Computed values

Co2Si [P-62m], at 5 GPa
functional: PBE+rVV10L
near-Fermi-level density of states (DOS, window half-width ≈ 0.2 eV): 0.837 states/eV per atom
spin polarisation near the Fermi level: -42.74 %
maximum local spin moment: 1.011 μ_B

cubic Sc4CN3 [Pm-3m, cubic]
functional: PET-MAD-S 1.6 (machine-learned potential)
atomic volume: 12 Å^3/atom

NaMg14Nb [P-6m2]
functional: r2SCAN
near-Fermi-level density of states (DOS, window half-width ≈ 0.4 eV): 0.503 states/eV per atom

monoclinic ordered Ge1.5Si1.5N4 [C2, monoclinic]
functional: PBE
electron effective mass m*: 0.39 m0

ordered AlTe0.5Se0.5, freestanding sheet, +2% equibiaxial in-plane strain
functional: LDA
conduction band minimum below the vacuum level: 3.9 eV

SiGe5N8 [Pm], +1.5% biaxial strain in the (001) plane
functional: SCAN
remark: doubtful
hole effective mass (harmonic mean over directions): 1.463 m0

tetragonal WIrO6 [P4/mmm, tetragonal], uniaxial [001] strain of -1.2%
functional: r2SCAN
near-Fermi-level density of states (DOS, window half-width ≈ 0.2 eV): 0.378 states/eV per atom
ΔE vs. the undeformed cell: 3.837 meV per atom
uniaxial tensile stress (negative in compression): -7.508 GPa

tetragonal Fe2RhCoAl4 [P4/mmm, tetragonal]
functional: SevenNet-l3i5 (machine-learned potential)
C44: 120.2 GPa

tetragonal Al3NP2 [I-4m2, tetragonal]
functional: LDA
atomic volume: 16 Å^3/atom

tetragonal Mn2As [P4/nmm, tetragonal], AFM stacking of FM (110) layers
functional: PBEsol
volumetric mass density: 7.786 g/cm³
avg. NN distance r_NN: 2.454 angstrom

orthorhombic SrEu2As4 [Fdd2, orthorhombic]
functional: PBE+U
total magnetic moment per atom: 2.0 Bohr magnetons per atom

MoSSe [Cm], -1.2% biaxial strain in the (100) plane
functional: PBE+D3(BJ)
remark: doubtful
electron effective mass m*: 0.51 m0

trigonal ordered AlTe0.5Se0.25S0.25 [P3m1, trigonal]
functional: MACE-MPA-0+D3(BJ) (machine-learned potential)
isotropic shear modulus μ (Hill approximation): 15.19 GPa
polycrystalline Young's modulus (Hill): 38.52 GPa
C11: 67.11 GPa
C12: 24.60 GPa
C13: 12.23 GPa
C33: 34.58 GPa

tetragonal CuAlSiSe4 [I-4, tetragonal]
functional: PBE
heat of formation: -0.5 eV per atom

trigonal Hg3In2S6 [P3m1, trigonal]
functional: LDA
heat of formation: -0.6 eV per atom

tetragonal SrAl2SnO6 [P4/mmm, tetragonal]
functional: r2SCAN
atomic volume: 10 Å^3/atom

CoNiPAs [Pmm2], at 4 GPa
functional: PBEsol
atomic volume: 12 Å^3/atom

trigonal Li3LaPSb [P3m1, trigonal], at the lattice parameters of Li3LaPAs
functional: SevenNet-0 (machine-learned potential)
lowest Γ-point phonon frequency excluding acoustic modes (imaginary reported as negative): 97.48 1/cm

cubic Sr2InVO6 [Fm-3m, cubic], +2.25% shear, axes [110] and [001]
functional: GLLB-SC
theoretical bandgap: 3.2 eV

orthorhombic ScPb2BiO6 [Imm2, orthorhombic]
functional: RPBE
remark: doubtful: it includes the strain energy of another functional's geometry
heat of formation: -1.5 eV per atom

tetragonal SrZnNF [P4/nmm, tetragonal]
functional: TPSS
remark: doubtful
hole effective mass (harmonic mean over directions): 0.739 m0

PdO [P63mc]
functional: PBE
remark: doubtful: a missing or small moment may come from starting with too little spin, or none
ΔE relative to P42/mmc: 461.7 meV per atom

hexagonal ZnS [P6_422, hexagonal]
functional: r²SCAN+D3(BJ)
atomic volume: 17 Å^3/atom
experiment: ZnS (10-layer polytype, P63mc): volume = 19.76 Å³/atom (diffraction)

rock-salt PbSe [Fm-3m]
functional: PBEsol
lattice parameter a: 6.102 angstrom
volumetric mass density: 8.364 g/cm³
avg. NN distance r_NN: 3.051 angstrom
experiment: a = 6.12 Å (cubic, 298 K), density = 8.1 g/cm³ (300 K)